formula & symmetry & system & method & remark & result & lab value \\
\hline
Pb$_2$CsF$_5$ & I4/mmm & - & LDA (VWN) & - & orientationally averaged effective hole mass (harmonic average) 0.852 m₀ & - \\
ordered MgSn$_2$TeS$_{0.5}$Se$_{1.5}$ & Cm & - & DFT (PBEsol) & - & average distance from the Sn site to its 6 nearest neighbors 3.028 angstrom & - \\
Nb2Mo4IrAl & Pm & - & PET-OMAD-S (machine-learned potential) & - & lowest optical-branch frequency at the BZ center (negative for an imaginary mode) 104.2 cm⁻¹ & - \\
potassium calcium bromide & Cmcm & -1.5% biaxial strain in the (001) plane & PET-OMat-S (machine-learned potential) & - & lowest optical-branch frequency at the BZ center (negative for an imaginary mode) 38.01 cm⁻¹ & - \\
ordered Li$_3$Sb$_{0.5}$As$_{0.5}$ & P4/nmm & 2 + 2 superlattice & PET-MAD-S 1.6+D3(BJ) (machine-learned potential) & - & volume per atom 15.2 Å^3/atom & - \\
In2TeS5 & P1 & - & r2SCAN meta-GGA & - & average electron effective mass 1.04 m₀ & - \\
Al$_2$CoRu & Cmmm & - & MACE-MPA-0 (machine-learned potential) & without LO-TO splitting & ω$_{max}$(Γ) 391 cm⁻¹ & - \\
PdRu & P$\bar{3}$m1 & - & DFT (PBEsol) & - & formation energy per atom 0.04 eV atom⁻¹ & - \\
Ag$_3$CdPt$_6$ & Pm & +0.75% biaxial strain in the (010) plane & HSE06 hybrid DFT & - & volume per atom 16.1 Å^3/atom & - \\
Ti4InAl & P-6m2 & - & DFT (PBEsol) & doubtful & resistivity ρ at 300 K 154.1 μΩ-cm & - \\
MoNbS$_2$Se$_2$ & P$\bar{6}$m2 & - & r²SCAN+rVV10 & - & lowest optical-branch frequency at the BZ center (negative for an imaginary mode) 24.94 cm⁻¹ & - \\
GaZr$_5$ & Cmmm & - & HSE06 hybrid DFT & - & calculated VBM–CBM gap 0.00 eV & - \\
SnLiAs & P6$_3$mc & - & DFT (PBEsol) & without LO-TO splitting & ω$_{max}$(Γ) 266 cm⁻¹ & - \\
ordered Zn$_{1.5}$Hg$_{0.5}$WO$_4$ & P1 & - & LC-ωPBE & - & calculated VBM–CBM gap 6.36 eV & - \\
TlRb$_2$KCl$_6$ & R$\bar{3}$ & - & GW (G₀W₀@r²SCAN) & - & calculated E$_g$^dir 5.238 eV & - \\
Zn$_2$ScSi & P4/mmm & - & DFT (PBEsol) & - & volume per atom 15.3 Å^3/atom & - \\
gamma-GaSe & R3m & - & r²SCAN+D3(BJ) & - & average κ$_L$ at 300 K 18.76 W/m·K; lattice contribution to the thermal conductivity normal to the c axis at 300 K 27.14 W/m·K; c-axis κ$_{lat}$ at 300 K 1.984 W/m·K; mean phonon thermal conductivity κ$_{ph}$ at 300 K, excluding phonon-isotope scattering 19.77 W/m·K & GaSe (P-6m2): thermal conductivity 2 W/(m K) (single crystal, along c, 300 K, read from curves of Guseinov & Rasulov 1966), thermal conductivity 16.2 W/(m K) (single crystal, in the basal plane, 300 K, read from curves of Guseinov & Rasulov 1966) \\
BiCrO$_4$ & C2/c & - & r2SCAN meta-GGA & - & average distance from the Cr site to its 8 nearest neighbors 2.370 angstrom & - \\
KAsS2 & P-3m1 & - & revPBE0 & - & calculated VBM–CBM gap 2.05 eV & - \\
AgFeSb & P4/nmm & - & optB86b-vdW & doubtful: it includes the strain energy of another functional's geometry & formation energy per atom 0.14 eV atom⁻¹ & - \\
NbTi$_3$CN$_3$ & P4mm & - & r2SCAN meta-GGA & - & density of states N(E) averaged over approximately E$_F$ ± 0.2 eV 0.389 states/eV per atom & - \\
TiNa$_2$TeO$_6$ & R3 & -1.6% biaxial strain in the (0001) plane & HSE06 hybrid DFT & - & ε$_⊥$ (normal to the (0001) plane) 0.917 % & - \\
HfLaC & Pmmn & - & r2SCAN meta-GGA & - & volume per atom 22.0 Å^3/atom & - \\
Al$_4$CdSb$_4$Te & R3m & - & DFT-LDA & - & formation energy per atom -0.22 eV atom⁻¹ & - \\